Simulation summary

silicon dioxide (SiO2) (C2/c), -1.5% isotropic strain within the (001) plane / non-SCC DFTB (tight binding) / atomic volume 13.5 Å3/atom; vs observed: unstrained SiO2 (C2/c): volume 17.22 Å³/atom (diffraction)
lutetium niobate (LuNbO4) (P2/c) / PBEsol / atomic volume 11.7 Å3/atom
ordered HfS0.25Se1.75 (P3m1) / rev-vdW-DF2 / atomic volume 24.8 Å3/atom
TiPt3SSe7 (Pm), under an applied pressure of 1 GPa / PBE+D3(BJ) / atomic volume 19.7 Å3/atom
potassium zinc phosphide (K4ZnP2) (R-3m) / CHGNet 0.3.0 (machine-learned potential) / atomic volume 33.8 Å3/atom; vs observed: volume 34.53 Å³/atom (diffraction)
In3Ga2PSb4 (R3m) / PBE / atomic volume 31.8 Å3/atom
lanthanum lutetium oxide (LaLuO3) (Pnma) / MACE-MPA-0+D3(BJ) (machine-learned potential) / atomic volume 14.3 Å3/atom
Cs2FCl (R-3m) / SevenNet-0 (machine-learned potential) / atomic volume 35.6 Å3/atom
SbNbO4 (Pnna) / PET-OMAD-S+D3(BJ) (machine-learned potential) / atomic volume 13.2 Å3/atom; vs observed: SbNbO4 (Pna21): volume 13.47 Å³/atom (diffraction)
niobium phosphide (Nb3P) (I-42m) / r2SCAN / atomic volume 16.5 Å3/atom
TiTa2NbN4 (P2/m) / r2SCAN / atomic volume 10.4 Å3/atom
PtNiGeSi (Pm), -1% biaxial strain in the (100) plane / PET-OMat-S (machine-learned potential) / atomic volume 14.3 Å3/atom